First-principles data

## MnP-type VAs
DFT (PBEsol) results
K0: 157 GPa

## In13P11S3 (space group P3)
r2SCAN meta-GGA results
K0: 52 GPa

## Ta2Fe3Ga (space group R-3m, #166)
r2SCAN meta-GGA results
K0: 188 GPa

## Lu5Cu3O12 (space group Pc, #7)
r2SCAN+U results
K0: 152 GPa

## K4Si2(OH)F11 (space group P212121, #19)
r2SCAN meta-GGA results
K0: 23 GPa

## CuAu-I-type MnRh
DFT (PBEsol) results
K0: 218 GPa

## Cu2HgO3 (space group C2/c, #15)
r2SCAN meta-GGA results
K0: 54 GPa

## BaCdPF (space group P63mc)
r2SCAN meta-GGA results
K0: 53 GPa

## Fe3VSeS3 (space group Cc, #9)
r2SCAN+D4 results
K0: 89 GPa

## VAs2O4 (space group P42/mbc)
r2SCAN meta-GGA results
K0: 71 GPa

## AlOsO4 (space group P21/c, #14)
r2SCAN meta-GGA results
K0: 248 GPa

## baddeleyite-type TiO2
r2SCAN meta-GGA results
K0: 186 GPa
observed: bulk modulus 290 GPa (powder, high-pressure X-ray diffraction)

## Fe2VO5 (space group C2/c, #15)
r2SCAN+U results
K0: 207 GPa

## MgMn2Te3 (space group Cmc21, #36)
r2SCAN+rVV10 results
K0: 41 GPa

## Nb8Co4C9 (space group C2/m, #12)
DFT (PBEsol) results
K0: 256 GPa

## LaPd3 (space group P63/mmc, #194)
r2SCAN meta-GGA results
K0: 111 GPa

## WMoRe4C4 (space group P-6m2, #187)
r2SCAN meta-GGA results
K0: 408 GPa

## SnGeTe2 (space group Pm, #6)
r2SCAN+rVV10 results
K0: 35 GPa

## TeSe2 (space group Ama2, #40)
r2SCAN+rVV10 results
K0: 13 GPa

## TlMnO3 (space group Pnma, #62)
r2SCAN meta-GGA results
K0: 179 GPa

## Cu2Ni5O8 (space group I4/m)
r2SCAN+U results
K0: 178 GPa

## TaRe4C5 (space group Amm2, #38)
r2SCAN meta-GGA results
K0: 413 GPa

## MgScAlSe4 (space group Imma, #74)
r2SCAN meta-GGA results
K0: 69 GPa

## LiBaNbTe4 (space group I-4, #82)
r2SCAN+rVV10 results
K0: 22 GPa

## Co2Ni13 (space group P-1)
r2SCAN meta-GGA results
K0: 220 GPa

## ZnGeSb2 (space group P21/m)
r2SCAN+rVV10 results
K0: 54 GPa

## BeGeO3 (space group R-3c, #167)
r2SCAN meta-GGA results
K0: 251 GPa

## hexagonal YMnO3 (space group P63cm, #185)
r2SCAN+U results
K0: 165 GPa

## Ba3Gd2O7 (space group I4/mmm)
r2SCAN meta-GGA results
K0: 95 GPa

## TiBe (space group Pm-3m, #221)
r2SCAN meta-GGA results
K0: 130 GPa

## Mn4Al2B4PoO12 (space group I-42m, #121)
r2SCAN+U results
K0: 143 GPa

## LaAlO3 (space group R-3, #148)
r2SCAN meta-GGA results
K0: 148 GPa
observed: LaAlO3 (R-3c): bulk modulus 190 GPa